Simulation summary

## Sr2MnMoO6 (space group I4/m)
r²SCAN results
ΔHf: -2.68 eV/atom

## ilmenite-type NiMnO3 (space group R-3)
r2SCAN+rVV10 results
ΔHf: -1.80 eV/atom

## monoclinic LaBi(BO₃)₂ (space group Pc, #7)
GGA-PBE results
calculated density: 6.11 g cm⁻³
energy relative to competing phases: 26 meV atom⁻¹
cohesive energy per atom: 6.24 eV/atom

## monoclinic zinc tantalate (space group P2₁/c, #14)
HSE results
computed smallest direct gap: 4.65 eV
observed: ZnTa2O6 (Pbcn): band gap = 4.36 eV

## Mo3B2Se9 (space group P-62m)
r2SCAN+D4 results
ΔHf: -0.51 eV/atom

## Y2Co2Ga (space group Immm)
r²SCAN results
largest atom-resolved magnetic moment: 1.53 μ_B
magnetization: 0.29 T
absolute DOS spin polarization at EF: 21 %
energy advantage of parallel spin alignment over the best alternative arrangement: 36 meV per magnetic atom

## orthorhombic cobalt oxyhydroxide (space group Pmn2₁, #31)
r²SCAN results
volume: 6.8 Å^3/atom
observed: CoO(OH) (P63/mmc): volume = 7.77 Å³/atom (diffraction)

## monoclinic SiB₄N₅ (space group C2, #5)
GGA-PBE results
volume: 11.0 Å^3/atom

## Ba2AgH5 (space group P4/mmm)
HSE results
volume: 16.8 Å^3/atom

## cubic magnesium oxide (space group Fm3̄m, #225)
AFQMC on cohesion (with the RPA's size correction) results
E_coh (AFQMC): 5.18 eV/atom
correlation share of E_coh: 30 %
observed: cohesive energy = 5.2 eV per atom (from formation heats)

## MnSnO2(OH)2 (space group Fdd2)
r2SCAN+rVV10 results
maximum altermagnetic spin splitting: 0.20 eV
avg. altermagnetic splitting ΔE_avg: 0.041 eV
energy of the lowest non-altermagnetic order relative to the lowest altermagnetic order: 7.0 meV per magnetic atom

## monoclinic Ra₂LaTaO₆ (space group C2/m, #12)
HSE results
computed smallest direct gap: 5.06 eV
calculated density: 8.66 g cm⁻³

## cubic NaCu₃ZrS₄ (space group P4̄3m, #215)
r²SCAN results
calculated density: 3.78 g cm⁻³
energy relative to competing phases: 112 meV atom⁻¹
cohesive energy per atom: 4.27 eV/atom

## rhombohedral manganese titanate (space group R3c, #161)
r2SCAN+U results
calculated density: 4.65 g cm⁻³
observed: density = 4.68 g/cm³ (LiNbO3 structure (MnTiO3-II))

## orthorhombic K₂Pd₃Se₄ (space group Fmmm, #69)
HSE results
computed smallest direct gap: 1.70 eV

## tetragonal CsCoO₂ (space group I4̄2d, #122)
r2SCAN+U results
largest atom-resolved magnetic moment: 2.72 μ_B
magnetization: 0.00 T
energy advantage of parallel spin alignment over the best alternative arrangement: -295 meV per magnetic atom
observed: CsCoO2 (Cmce): ordered moment = 2.628 μB (for Co, 300 K, neutron powder diffraction)

## tetragonal TlAgSe (space group P4/nmm, #129), no spin
GGA-PBE results
ΔHf: -0.25 eV/atom
observed: TlAgSe (phase not stated): formation enthalpy = -75.8 kJ/mol (298 K, EMF)

## cubic RbLi₃TiS₄ (space group P4̄3m, #215)
r2SCANh results
computed VBM–CBM gap: 3.82 eV

## monoclinic CsAs₂F₇ (space group P2/c, #13)
r²SCAN results
total magnetic moment per atom: 0.00 Bohr magnetons per atom

## hexagonal VBeGe (space group P6₃/mmc, #194)
r²SCAN results
largest atom-resolved magnetic moment: 1.71 μ_B
magnetization: 0.00 T
absolute DOS spin polarization at EF: 0.0 %
energy advantage of parallel spin alignment over the best alternative arrangement: -196 meV per magnetic atom

## monoclinic Ag₃CuF₆ (space group P2₁/c, #14)
r2SCAN+rVV10 results
largest atom-resolved magnetic moment: 1.06 μ_B
magnetization: 0.00 T
energy advantage of parallel spin alignment over the best alternative arrangement: -11 meV per magnetic atom

## monoclinic Na₃Tl₃Pb₂F₁₀ (space group C2/m, #12)
r²SCAN results
total magnetic moment per atom: 0.00 Bohr magnetons per atom

## hexagonal Li₅Lu₂B₂ (space group P6̄m2, #187)
GGA-PBE results
ΔHf: -0.18 eV/atom

## monoclinic ordered AgTe₀.₅S₁.₅ (space group Cc, #9)
HSE results
computed VBM–CBM gap: 1.98 eV

## monoclinic Tl₂Hg₂CdTe₄ (space group C2, #5)
GGA-PBEsol results
total magnetic moment per atom: 0.00 Bohr magnetons per atom

## tetragonal Ti₃P (space group I4̄, #82)
r²SCAN results
ΔHf: -0.91 eV/atom

## CsCuZnF6 (space group Imma)
GGA-PBE results
ΔHf: -2.07 eV/atom

## orthorhombic titanium monoboride (space group Cmcm, #63)
r²SCAN results
computed VBM–CBM gap: 0.00 eV
observed: TiB (Pnma): band gap = 0 eV (a metal, no gap)

## hexagonal Eu₂Pt₂SiP (space group P6̄m2, #187)
GGA-PBE results
volume: 21.4 Å^3/atom

## orthorhombic ZnMoTeO₆ (space group P2₁2₁2, #18)
r²SCAN results
ΔHf: -1.68 eV/atom

## cubic GdUIr₄ (space group F4̄3m, #216)
r²SCAN results
total magnetic moment per atom: 1.57 Bohr magnetons per atom

## orthorhombic Cs₂PdAs₂ (space group Cmcm, #63)
r2SCAN+rVV10 results
calculated density: 5.23 g cm⁻³
energy relative to competing phases: -74 meV atom⁻¹
cohesive energy per atom: 3.08 eV/atom